## CdZnSeTe (P3m1)
LAK results
calculated energy band gap: 1.40 eV

## Cu (Fm-3m)
WC+SOC results
calculated energy band gap: 0.00 eV
lab value: band gap = 0 eV (a metal, no gap)

## Sb2Se2Te (R3m), under biaxial strain of -1% in the (0001) plane
PBE+D3 results
calculated energy band gap: 0.38 eV

## ordered KCd0.5Zn0.5Sb (P-6m2)
r2SCAN0 results
calculated energy band gap: 1.63 eV

## half-Heusler TaFeSb
PBE0 results
calculated energy band gap: 2.31 eV
lab value: band gap = 0.53 eV (room-temperature FTIR reflectance)

## Zr3CN2 (P-3m1), under biaxial strain of -1.5% in the (11-20) plane
DFT-PBEsol results
calculated energy band gap: 0.00 eV

## ordered InP0.25As0.25Sb0.5 (Pmm2)
DFT-r2SCAN results
remark: doubtful: the gap is so narrow that the bands may be crossed or inverted
calculated energy band gap: 0.10 eV

## MoO3 (Pna21), +1.5% shear strain between [001] and [010]
RPBE results
calculated energy band gap: 1.38 eV
lab value: unstrained MoO3 (α, orthorhombic): band gap = 3.0 eV (bulk, approximate value)

## CsNbWO6 (Imma)
DFT (LDA) results
calculated energy band gap: 2.67 eV
lab value: CsNbWO6 (alloy, Fd-3m): band gap = 3.5 eV (diffuse reflectance)

## SrMnCO2 (Pmmm)
DFT-r2SCAN results
calculated energy band gap: 0.00 eV

## Sr2HfRuO6 (I4/m)
AM05 results
calculated energy band gap: 0.00 eV

## D019 Ti3Al, under biaxial strain of -1.5% in the (0001) plane
DFT-PBE results
calculated energy band gap: 0.00 eV
lab value: unstrained Ti3Al (P63/mmc): band gap = 0 eV (metallic, no gap)

## Hg3S2Te (P3m1), lattice parameters set to Cd3S2Te values
DFT-HSE06 results
calculated energy band gap: 0.00 eV

## cubic perovskite YAlO3 (Pm-3m)
MS2 results
calculated energy band gap: 3.16 eV

## ordered Mg0.5Zn0.5Se (P63mc)
HSE06@PBE results
calculated energy band gap: 2.49 eV

## Sr2CaCl6 (I4/mmm)
HSE06@PBE results
calculated energy band gap: 5.37 eV